Task: estimate the GFN1-xTB (tight binding) result for ordered PbSe₀.₅Te₀.₅ (space group Pmc2₁) (+3% biaxial strain in the (100) plane, other dimensions held).
Answer: ΔE vs. the undeformed cell 12.41 meV atom⁻¹ and average of the two in-plane principal stresses (tension taken as positive) 2.014 GPa

Task: estimate the PBE result for VWSi₄ (vanadium tungsten silicide) (space group C2/m).
Answer: volume per atom 13.3 Å³/atom

Q: What does HSE06@PBE give for WMoS₂Se₂ (space group P6̄m2) (-1% biaxial strain in the (0001) plane)?
A: The calculated band-gap energy is 1.28 eV.
In the lab, WMoS2Se2 (alloy, P63/mmc) shows an optical gap of 1.74 eV (nanostructure, UV-Vis absorbance).

Task: estimate the PET-MAD-S 1.6 (machine-learned potential) result for NbMo₃N₄ (niobium molybdenum nitride) (space group P6̄m2) (remark: without LO-TO splitting).
Answer: highest-frequency Γ mode without LO–TO splitting 621 1/cm

Task: estimate the PET-OMat-S (machine-learned potential) result for the Lu-Mn-Ni-In compound LuMnNi₄In₂ (space group R3̄m).
Answer: formation energy -0.24 eV atom⁻¹

Task: estimate the PBE result for Sn₃P₄ (tin phosphide) (space group P6₃/m).
Answer: modulus of rigidity (Hill average) 13.66 GPa, E_VRH 36.73 GPa, second-order elastic constant C11 55.16 GPa, second-order elastic constant C12 34.44 GPa, second-order elastic constant C13 24.80 GPa and second-order elastic constant C33 77.20 GPa

Task: estimate the LDA result for BaAl₂ZrO₆ (barium aluminum zirconium oxide) (space group P4/mmm).
Answer: hole effective mass mh* harmonically averaged over directions 1.900 mₑ

Q: What does LDA give for Pb₅SSeTe₃ (space group I4mm) (-0.8% uniaxial strain along [001])?
A: The ΔE vs. the undeformed cell is 0.705 meV atom⁻¹ and the stress along the uniaxial loading direction (positive for tension) is -1.015 GPa.

Task: estimate the HSE03 result for Sn₂TiS₆ (tin titanium sulfide) (space group C2/m).
Answer: calculated band-gap energy 0.78 eV

Task: estimate the PBEsol result for AlGe₂TaO₆ (space group Fm3̄m).
Answer: density 6.654 g/cm3, avg. NN distance rNN 2.044 Å, lattice parameter along the a axis 7.654 Å and mean bond length between the Al site and its 6 nearest neighbours 1.866 Å

Task: estimate the HSE06@PBE result for a sheet of AlNbAs2Br2 (-1.6% biaxial strain in its plane).
Answer: calculated band-gap energy 0.87 eV

Q: What does r2SCAN give for SnSi4Ge5 (space group I-4)?
A: The volume per atom is 22.5 Å³/atom.